According to TPSS, CrLiO₄Rb (P6₃, No. 173) has a V/N of 17.1 Å3/atom. When CrLiO4Rb (P63) is measured, the volume is 16.89 Å³/atom (diffraction).
According to PET-OMat-S+D3(BJ) (machine-learned potential), Ga₄Nb₃O₁₆Ta (C2, No. 5) has a V/N of 10.9 Å3/atom.
At the DFT-LDA level, GeIr₂Si (P4/nmm, No. 129) shows a V/N of 14.2 Å3/atom.
At the GGA-PBEsol level, tetragonal SrTiO3 (I4/mcm) (+0.75% biaxial strain in the (110) plane) shows a V/N of 11.9 Å3/atom. In the lab, unstrained SrTiO3 (I4/mcm) shows a volume of 11.84 Å³/atom (diffraction).
At the r2SCAN+SOC level, Cd₃Ir₄Si (I4/mmm, No. 139) shows a V/N of 15.6 Å3/atom.
According to rev-vdW-DF2, Ge2Bi2S5 (P-3m1) (P-3m1 order with 14% unlike pairs) has a V/N of 23.7 Å3/atom.
According to optB88-vdW, O₄PtSe (Cmcm, No. 63) has a V/N of 12.2 Å3/atom.
According to GFN1-xTB (tight binding), Se₈TaW₃ (P6̄m2, No. 187) (uniaxial strain ∥ [112̄0]: +2%) has a V/N of 19.0 Å3/atom.
According to r²SCAN, Ti2Ni12Si7 (P-3) has a V/N of 11.8 Å3/atom.
According to r²SCAN, Ga₆InN₇ (R3m, No. 160) has a V/N of 12.0 Å3/atom.
At the optPBE-vdW level, L12 Fe3Ga (Pm-3m) shows a V/N of 12.3 Å3/atom. Experiment gives it a volume of 12.67 Å³/atom (diffraction).
At the GGA-PBEsol level, D019 Co₃W shows a V/N of 11.1 Å3/atom. As measured, it has a volume of 11.69 Å³/atom (diffraction).
At the GGA-PBEsol level, Na2HCl (P4/mmm) shows a V/N of 19.3 Å3/atom.
According to DFT-LDA, Bi₂ITe (R3̄m, No. 166) (-1.6% (0001) biaxial strain) has a V/N of 35.4 Å3/atom.
According to GGA-PBEsol, In2AlN2As (P3m1) has a V/N of 17.4 Å3/atom.
At the r2SCAN+D3(BJ) level, C₅H₁₃O₃P (P2₁/c, No. 14) (at a pressure of 1 GPa) shows a V/N of 8.2 Å3/atom. Experiment gives C5H13O3P (P21/c) at ambient pressure a volume of 8.98 Å³/atom (100 K, diffraction).